tetragonal IrNb2Pt5 (I4/mmm, no. 139) was studied in MACE-MPA-0 (machine-learned potential), where its V/N equals 15.8 A^3/atom. triclinic P8SSe3 (P1, no. 1) was studied in HSE06+D3(BJ), where its V/N equals 21.4 A^3/atom. tetragonal CoHf4Zn (P4/mmm, no. 123) was studied in MACE-MPA-0 (machine-learned potential), where its V/N equals 18.7 A^3/atom. ZrPtPdIn (F-43m) was studied in rMS-RPBEl, where its V/N equals 17.9 A^3/atom. Within DFT (PBEsol), hexagonal AlPtZr (P63/mmc, no. 194) is found to have a V/N of 16.8 A^3/atom. Within PET-MAD-S 1.6 (machine-learned potential), InAl2NSb2 (Imm2) is found to have a V/N of 23.3 A^3/atom. orthorhombic CuO3Sr2 (Immm, no. 71) (-1.2% (001) biaxial strain) was studied in HSE12, where its V/N equals 14.2 A^3/atom. In the lab, unstrained CuO3Sr2 (Immm) shows a volume of 14.54 Å³/atom (diffraction). Within PET-OMat-S (machine-learned potential), rhombohedral As6In8PSb (R3m, no. 160) is found to have a V/N of 30.1 A^3/atom.